DFT results

YNbO4 [P-4m2]; AM05; volume: 11.3 Å³/atom; vs expt.: YNbO4 (C2/c): volume = 12.36 Å³/atom (diffraction)
α-CdSO4 [Pmn21], +3% biaxial strain in the (001) plane; PBE; volume: 13.5 Å³/atom; vs expt.: unstrained CdSO4 (Pmn21): volume = 12.12 Å³/atom (diffraction)
CuAu-ordered InGaP2 [P-4m2]; PBE; volume: 23.5 Å³/atom
trigonal SiSn [#164]; PBE; volume: 27.5 Å³/atom
orthorhombic PdNiAg2 [#47], +0.8% biaxial strain in the (010) plane; EAM (force field); volume: 15.2 Å³/atom
Ba2RuNbO6 [P4/mmm], at 1.5 GPa; PBE; volume: 13.7 Å³/atom
cubic hafnium orthosilicate [#216], -3.6% uniaxial strain along [111]; r2SCAN+SOC; volume: 22.7 Å³/atom; vs expt.: unstrained HfSiO4 (I41/amd): volume = 10.73 Å³/atom (diffraction)
orthorhombic Ni4AuCuSn2 [#38]; LDA (remark: doubtful: it relaxed to a cell whose proportions differ from the given one's by over 8%); volume: 13.4 Å³/atom
rhombohedral Bi2Se3 [R-3m]; LDA; volume: 27.9 Å³/atom; vs expt.: volume = 28.38 Å³/atom (diffraction)
skutterudite iridium triantimonide, -2.4% uniaxial strain along [111]; r2SCAN; volume: 25.1 Å³/atom; vs expt.: unstrained IrSb3 (Im-3): volume = 24.73 Å³/atom (diffraction)
trigonal ScCu2GaO4 [#164], +3% biaxial strain in the (0001) plane; PBEsol; volume: 12.3 Å³/atom
orthorhombic Ba3Ti2NbO9 [#65]; PBEsol; volume: 13.0 Å³/atom
cubic NiCu7 [#225], +2% biaxial strain in the (001) plane; PET-OMat-S (machine-learned potential); volume: 11.7 Å³/atom
tetragonal Pb2HfTiO6 [#99], +2% biaxial strain in the (001) plane; SCAN; volume: 13.5 Å³/atom
B2 cobalt aluminide, at 6 GPa; PBEsol; volume: 10.9 Å³/atom
TiB [Pnma], +1% biaxial strain in the (100) plane; PBE; volume: 10.8 Å³/atom; vs expt.: unstrained TiB (Pnma): volume = 10.67 Å³/atom (diffraction)